Calculated properties

NbTaLi2O6 (R3) by vdW-DF2 → cell volume per atom 11.3 Å³/atom
HfB2, thin film exposing the (11-20) face, around 8 angstroms thick, outermost hafnium swapped out for lutetium by PBEsol → workfunction 3.31 eV
stishovite (SiO2) (P42/mnm), (110) facet, t_film = 11.9 Å by PBE (remark: doubtful: it includes the strain energy of another functional's geometry) → specific surface energy 1.05 J m-2 [measured: SiO2 (phase not stated): mean surface energy 0.287 J/m² (surface free energy in vacuo)]
WMoTe4 (Pm) by rVV10 → density of states within about 0.4 eV of the Fermi energy 0.327 states/eV per atom
As4P (Cm), Sb replacing As (site 3 of 8), 1 in every 24 substituted by PET-OMAD-S (machine-learned potential) (remark: doubtful: it includes the strain energy of another functional's geometry) → ΔE_sub 0.24 eV
Pb2Pd3As (R-3m), neutral Pd-on-Pb antisite, 24-atom cell, from the pure elements by PBE → formation energy E_f 0.16 eV
(101)-oriented CuAl2-type NiTa2 surface, t_film = 9.6 Å by PET-OMat-S (machine-learned potential) → specific surface energy 2.63 J m-2
CoMo2S4 (C2/m) by PBE → cell volume per atom 15.2 Å³/atom [measured: volume 15.82 Å³/atom (diffraction)]
(11-20)-oriented EuGe2-type SrGe2 surface, t_film = 6.3 Å by PBE → workfunction 3.57 eV
ZnO (F-43m), neutral Zn monovacancy, 32 atoms per supercell by PBE (remark: doubtful: the moment doesn't fit the electron count, so bands are partly filled on this k-mesh) → net magnetic moment of the simulation cell (spin only) 0.894 Bohr magnetons, highest spin magnetic moment among all atomic sites 0.117 Bohr magnetons
(110)-oriented β-AlLi surface, t_film = 6.7 Å by r²SCAN+D3(BJ) (remark: doubtful: it includes the strain energy of another functional's geometry) → specific surface energy 0.97 J m-2
GaF3 (R-3c) by PET-MAD-S 1.6 (machine-learned potential) → incompressibility 42 GPa [measured: bulk modulus 28 GPa (powder, angle-dispersive X-ray diffraction up to 10 GPa)]